Calculated properties

As measured, NaF (Fm-3m) has a band gap of 11.5 eV. Calculations on sodium fluoride (NaF) (space group #194) with HSE06 yield a calculated direct gap Eg,dir of 7.930 eV.
As measured, ZrO2 (tetragonal, P42/nmc) has a smallest direct gap of 5.87 eV (film, nanostructure, 5 nm layers in Al2O3 nanolaminate, Al2O3 absorption subtracted, optical transmission and reflection). Calculations on tetragonal zirconium(IV) oxide with GW (G0W0 from PBE) yield a calculated direct gap Eg,dir of 5.698 eV.
With HSE06, we obtain for ScSbSeTe2 (space group #11) (-3% biaxial strain in the (001) plane) a calculated direct gap Eg,dir of 1.499 eV.
Calculations on SiCO4 (space group Cmmm) (at 8 GPa) with PBE+D3(BJ) yield a calculated direct gap Eg,dir of 2.030 eV.
With LDA, we obtain for MgZnF4 (magnesium zinc fluoride) (space group #65) (-2.25% biaxial strain in the (001) plane) a calculated direct gap Eg,dir of 5.066 eV.
Calculations on LiAgClBr (space group P4/mmm) with PBE0@PBE yield a calculated direct gap Eg,dir of 5.143 eV.
With LDA, we obtain for MgSnPbBr6 (space group P312) (at 8 GPa) a calculated direct gap Eg,dir of 1.543 eV.
Measurements on unstrained TiO2 (anatase, I41/amd) find a smallest direct gap of 3.98 eV (experiment quoted from earlier work). Calculations on titanium(IV) oxide (TiO2) (space group #152) (+2% biaxial strain in the (0001) plane, other dimensions held) with GFN1-xTB (tight binding) yield a calculated direct gap Eg,dir of 3.105 eV.
In the lab, unstrained AlN (wurtzite, P63mc) shows a band gap of 6.2 eV (298 K). Calculations on wurtzite aluminium nitride (-3% uniaxial strain along [11-20]) with PBE+D3(BJ) yield a calculated direct gap Eg,dir of 4.160 eV.
With PBE+D3, we obtain for a sheet of ZnGa2Se4 a calculated direct gap Eg,dir of 0.695 eV.
With HSE06@PBE, we obtain for Cd2ZnS3 (cadmium zinc sulfide) (space group #5) (-1% biaxial strain in the (001) plane) a calculated direct gap Eg,dir of 2.369 eV.
With HSE06, we obtain for hafnium titanate (HfTiO4) (space group #7) (-1.6% biaxial strain in the (001) plane) a calculated direct gap Eg,dir of 4.777 eV.
With GGA-PBE, we obtain for anti-Ruddlesden-Popper Ca4Sb2O a calculated direct gap Eg,dir of 1.139 eV.
With PW91, we obtain for LuGa3O6 (lutetium gallium oxide) (space group #8) a calculated direct gap Eg,dir of 2.090 eV.
In the lab, AgCl (Fm-3m) shows a smallest direct gap of 5.15 eV (single crystal, direct transition at zone centre). Calculations on rock-salt silver monochloride with PW91 yield a calculated direct gap Eg,dir of 2.908 eV.
Calculations on Cd2PI (space group #156) with LDA (remark: doubtful: the gap is so narrow that the bands may be crossed or inverted) yield a calculated direct gap Eg,dir of 0.026 eV.